DFT results

Within DFT (PBEsol), LiBiTi2O6 (R3) is found to have a cell parameter a of 5.364 angstrom, a lattice constant c of 13.60 angstrom, a D$_{calc}$ of 5.993 g/cm^3 and a mean NN distance of 1.940 angstrom.

Within PET-OMAD-S (machine-learned potential), wurtzite ZnSe ((10$\bar{1}$0) plane strained biaxially by +1.2%) is found to have a lowest Γ-point phonon frequency excluding acoustic modes (imaginary reported as negative) of 53.44 cm⁻¹.

Within DFT (r2SCAN), hexagonal ThZn$_{2}$ (P6/mmm, hexagonal) (remark: doubtful) is found to have a mean carrier speed at the Fermi energy of 3.414 10⁵ m/s.

Within DFT (r2SCAN), HfOS (P213) is found to have a bulk elastic modulus of 151 GPa.

Within r2SCAN+D3(BJ), anti-CdCl2-type Cs$_{2}$O ((0001) plane strained biaxially by +2.4%) is found to have a volume of 33.3 A^3/atom. In experiments on unstrained Cs2O (R-3m), the volume is 33.10 Å³/atom (diffraction).

hexagonal W$_{3}$VS$_{8}$ (P$\bar{6}$m2, hexagonal) ((0001) plane strained biaxially by -0.75%) was studied in DFT-LDA (remark: doubtful: the run may have ended in a false, metastable or unconverged electronic or spin state), where its magnetization M equals 0.01 Bohr magnetons per atom.

Within DFT (PBE), Ba2MnCdO4 (P4/mmm) (+2.4% biaxial strain in the (001) plane) is found to have a magnetization M of 0.00 Bohr magnetons per atom.

Within DFT (r2SCAN), orthorhombic ordered Zr$_{0.5}$Ti$_{0.5}$O$_{2}$ (Pmn2$_{1}$, orthorhombic) (remark: doubtful: it includes the strain energy of another functional's geometry) is found to have an E$_{f}$ of -3.50 eV atom⁻¹. Experiment gives ZrTiO4 (alloy, Pbcn) a formation enthalpy of -2024 kJ/mol (298.15 K, oxide-melt solution calorimetry).

Within GFN1-xTB (tight binding), trigonal Ge$_{4}$Si$_{3}$C (P3m1, trigonal) is found to have a volume of 20.3 A^3/atom.

monoclinic ordered Hg$_{0.125}$Zn$_{0.875}$Se$_{0.5}$S$_{0.5}$ (Pm, monoclinic) ((001) plane strained biaxially by -1%) was studied in DFT (PBEsol), where its calculated lowest direct bandgap equals 1.110 eV.

HfZrS2Se2 (P-3m1) (+2% biaxial strain in the (0001) plane, other dimensions held) was studied in HSEsol, where its calculated lowest direct bandgap equals 1.796 eV.

monoclinic Sc$_{5}$InN$_{6}$ (P2/m, monoclinic) (uniaxial strain ∥ [010]: -2%) was studied in DFT (r2SCAN), where its reciprocal of the direction-averaged inverse hole effective mass equals 0.438 m_e, its E(ε) − E(0) equals 5.850 meV per atom and its tension-positive uniaxial stress equals -8.192 GPa.